## orthorhombic In2NaAgTe4 in Amm2
PET-OMAD-S (machine-learned potential) results
volume: 35.1 Å3/atom

## orthorhombic Re2U
r²SCAN results
volume: 17.9 Å3/atom
measured: volume = 18.12 Å³/atom (diffraction)

## orthorhombic Li2MgSiS4 in Ama2
WC results
remark: doubtful: it includes the strain energy of another functional's geometry
energy relative to the ordered I-42m structure: 186.8 meV per atom

## hexagonal PdSrAs in P-6m2
PET-MAD-S 1.6 (machine-learned potential) results
formation enthalpy: -1.09 eV/atom